DFT results

| formula | symmetry | system | method | remark | result | experiment |
|---|---|---|---|---|---|---|
| C5H8F4N2O | C2/c | at 1.5 GPa | rVV10 | - | lowest ω_opt(Γ) (< 0 if imaginary) 43.43 cm^-1 | - |
| Al4 Cu5 Ta1 | No. 123 | - | r2SCAN | - | electronic DOS in a window of about ±0.2 eV centered on the Fermi energy 0.212 states/eV per atom | - |
| Au3 Na1 Te4 V1 | No. 215 | - | LDA | - | calculated E_g 0.00 eV | - |
| Al2 As3 In2 P1 | No. 35 | biaxially strained by +1.5% in the (001) plane | HSE06 | - | calculated min. direct gap 1.638 eV; elastic strain energy 3.496 meV per atom; mean biaxial stress (tension positive) 1.490 GPa | - |
| In1 Te2 | No. 164 | - | r2SCAN+SOC | - | electronic DOS in a window of about ±0.2 eV centered on the Fermi energy 0.545 states/eV per atom; Fermi velocity averaged over the Fermi surface 6.960 10⁵ m/s | - |
| Ba1 Hg2 Sb2 Sr1 | No. 164 | - | PBEsol | - | heat of formation -0.69 eV/atom | - |
| Cd3 Hg2 S3 Se2 | No. 160 | - | HSE06 | - | heat of formation -0.54 eV/atom | - |
| CrPd2Ag | P4/mmm | at 16 GPa | TASK | - | calculated E_g 0.00 eV | - |
| Pb7 S1 Te6 | No. 12 | biaxially strained by -0.5% in the (001) plane | SevenNet-0 (machine-learned potential) | - | cell volume per atom 33.9 A^3/atom | - |
| mercury(II) cyanamide (HgCN2) | No. 14 | - | optPBE-vdW | - | cell volume per atom 16.2 A^3/atom | volume = 15.25 Å³/atom (diffraction) |
| Li2InBS4 | Aem2 | - | PBEsol | doubtful | hole effective mass m_h* harmonically averaged over directions 0.938 m0 | - |
| Au1 Co6 Cu1 | No. 10 | - | PBEsol+SOC | - | net magnetization 1.25 μ_B/atom | - |
| Mg2 Pb3 S3 Se2 | No. 44 | biaxially strained by +2% in the (001) plane | HSE06 | - | cell volume per atom 24.9 A^3/atom | - |
| Ga1 Ni5 P1 | No. 123 | biaxially strained by +1% in the (100) plane | PBEsol+DMFT | - | maximum long-time d-shell magnetic moment in the paramagnetic phase 0.037 Bohr magnetons; largest instantaneous d-shell magnetic moment 0.994 Bohr magnetons; quasiparticle mass enhancement 1.339 | - |
| Fe1 Ir1 Ni1 V1 | No. 47 | biaxially strained by -1% in the (001) plane | PBEsol | doubtful | electronic DOS in a window of about ±0.2 eV centered on the Fermi energy 0.630 states/eV per atom; Fermi velocity averaged over the Fermi surface 3.251 10⁵ m/s; spin polarization around the Fermi energy -34.71 %; maximum atom-resolved spin moment 1.984 Bohr magnetons; elastic strain energy 3.124 meV per atom; mean biaxial stress (tension positive) -3.975 GPa | - |
| Co1 Ni2 O6 Ta1 | No. 146 | - | r2SCAN | doubtful | electronic DOS in a window of about ±0.2 eV centered on the Fermi energy 0.416 states/eV per atom | - |
| Cd1 Hg3 Te4 | No. 121 | biaxially strained by +1% in the (100) plane | r2SCAN+rVV10 | - | cell volume per atom 34.9 A^3/atom | - |
| Pt1 Te4 Ti1 | No. 164 | - | rev-vdW-DF2 | - | heat of formation -0.52 eV/atom | - |
| Al8Pb | I4/mmm | - | BLYP | - | electronic DOS in a window of about ±0.2 eV centered on the Fermi energy 0.417 states/eV per atom | - |
| Cd1 Mg1 S1 Se2 Zn1 | No. 1 | P1 chemical order, 56% hetero-pairs | r2SCAN | - | hole effective mass m_h* harmonically averaged over directions 0.425 m0; ΔE relative to the C2 configuration -0.198 meV per atom | - |
| zirconium titanate (ZrTiO4) | No. 47 | +1.2% [010] uniaxial strain | rigid-ion Morse (force field) | - | elastic strain energy 2.293 meV per atom; uniaxial stress σ (positive in tension) 5.127 GPa | - |
| C16H4F6N2S2 | No. 2 | - | r2SCAN+D3(BJ) | - | heat of formation -0.38 eV/atom | - |
| Ca2 O8 Si3 | No. 12 | - | MACE-MPA-0 (machine-learned potential) | - | lowest ω_opt(Γ) (< 0 if imaginary) 134.5 cm^-1 | - |
| PbHfO3 | P21/m | on the lattice of PbTiO3 | r2SCAN | - | average nearest-neighbour interatomic distance 2.009 Å; average distance from the Hf site to its 5 nearest neighbors 2.017 Å | - |
| Co2 Hf1 Zn2 Zr1 | No. 38 | - | r2SCAN | - | unit cell dimension a 5.058 Å; cell parameter along the b axis 3.997 Å; c 8.882 Å; theoretical density 9.586 g/cm^3; average nearest-neighbour interatomic distance 2.559 Å; minimum first-shell distance around Zr 2.642 Å | - |
| BaNiF6 | R-3m | - | r2SCAN | doubtful | CBM effective mass 2.19 m0 | - |
| C6 Si1 Sn1 | No. 38 | -2% [010] uniaxial strain | rev-vdW-DF2 | - | calculated E_g 0.00 eV | - |
| Ag2 Al1 Cl6 Fe1 I2 | No. 1 | ferromagnetic | r2SCAN | - | heat of formation -1.04 eV/atom | - |
| Al4 Cu1 Pd2 | No. 166 | - | SevenNet-0 (machine-learned potential) | - | lowest ω_opt(Γ) (< 0 if imaginary) 61.56 cm^-1 | - |
| C3 Cd2 Zr5 | No. 166 | - | HSE06 | - | heat of formation -0.75 eV/atom | - |
| Cu1 Ni2 Ti5 | No. 123 | - | r2SCAN+rVV10 | - | heat of formation -0.11 eV/atom | - |
| Ta5CoSi2 | P-4m2 | - | LAK | - | electronic DOS in a window of about ±0.2 eV centered on the Fermi energy 0.579 states/eV per atom | - |